We ran PBEsol on GaTaO4 (space group P-421m, no. 113) and found that its atomic volume is 11 A^3/atom.

We ran r2SCAN on Ag2HgGeSeTe3 (space group Aem2, no. 39) (Cm order with 42% unlike pairs) and found that its atomic volume is 31 A^3/atom.

We ran HISS on V7Pd9 (space group I4/mmm, no. 139) and found that its atomic volume is 14 A^3/atom.

When Ce3LuTe2SeS (space group Pm) is calculated with PBEsol, the atomic volume is 26 A^3/atom.

When Ag6Cu2Zn (space group Fmmm) is calculated with r2SCAN, the atomic volume is 16 A^3/atom.

We ran LDA on CoSb2O6 (space group P-31m, no. 162) and found that its atomic volume is 11 A^3/atom. Experiment gives CoSb2O6 (P42/mnm) a volume of 11.14 Å³/atom (diffraction).

When V6MnCo (space group Cmmm, no. 65) (Cmmm order) is calculated with r2SCAN, the atomic volume is 12 A^3/atom.

We ran HSE06 on Y3RuSn3Ge2 (space group P-62m, no. 189) (+1.5% uniaxial strain along [1-100]) and found that its atomic volume is 22 A^3/atom.

We ran PET-MAD-S 1.6 (machine-learned potential) on TeO2Br2 (space group P4/mmm) and found that its atomic volume is 24 A^3/atom.

When Ni3Co4Al (space group P4/mmm, no. 123) is calculated with MS0, the atomic volume is 11 A^3/atom.

When Ru4NiAl5 (space group C2/m, no. 12) (-3% uniaxial strain along [010]) is calculated with PBEsol, the atomic volume is 13 A^3/atom.

We ran r2SCAN on LaAgIn5 (space group P4/mmm, no. 123) and found that its atomic volume is 26 A^3/atom.

We ran r2SCAN on UGe3 (space group Pm-3m) and found that its atomic volume is 18 A^3/atom. In the lab, it shows a volume of 18.60 Å³/atom (diffraction).

We ran PET-OMAD-S (machine-learned potential) on CdHgSSe (space group Ima2, no. 46) (+3% biaxial strain in the (001) plane) and found that its atomic volume is 27 A^3/atom.

When Ti2MoWAg6Al6 (space group Fmmm, no. 69) (+2.4% uniaxial strain along [010]) is calculated with PBEsol, the atomic volume is 16 A^3/atom.

We ran PET-OMat-S (machine-learned potential) on Pt2GeSi (space group P4/nmm) and found that its atomic volume is 16 A^3/atom.

We ran SevenNet-l3i5 (machine-learned potential) on FePtNi (space group Amm2, no. 38) (remark: doubtful: it relaxed to a cell whose proportions differ from the given one's by over 8%) and found that its atomic volume is 13 A^3/atom.

When Cd2Zn2S3Se (space group R3m, no. 160) is calculated with PET-MAD-S 1.6+D3(BJ) (machine-learned potential), the atomic volume is 23 A^3/atom.

When In5GaSe6 (space group Cm, no. 8) (-1% biaxial strain in the (001) plane) is calculated with HSE06+D3, the atomic volume is 29 A^3/atom.

When Ta2N (space group P-31m) (-2.4% uniaxial strain along [1-100]) is calculated with HSE06, the atomic volume is 13 A^3/atom.

We ran PET-MAD-S 1.6 (machine-learned potential) on hexagonal Ni3Sn (+1% uniaxial strain along [11-20]) and found that its atomic volume is 13 A^3/atom. Experiment gives unstrained Ni3Sn (P63/mmc) a volume of 12.89 Å³/atom (diffraction).

When Zr6RuRh (space group I4/mmm, no. 139) (-2.4% biaxial strain in the (001) plane) is calculated with PBEsol, the atomic volume is 19 A^3/atom.

When In3Ga2As3Sb2 (space group Imm2) (-1.5% uniaxial strain along [010]) is calculated with MACE-MPA-0 (machine-learned potential), the atomic volume is 30 A^3/atom.

We ran PET-OMat-S (machine-learned potential) on Hf2Ga3 (space group Cmcm, no. 63) (+1.5% uniaxial strain along [010]) and found that its atomic volume is 18 A^3/atom. Experiment gives unstrained Hf2Ga3 (Fdd2) a volume of 17.53 Å³/atom (diffraction).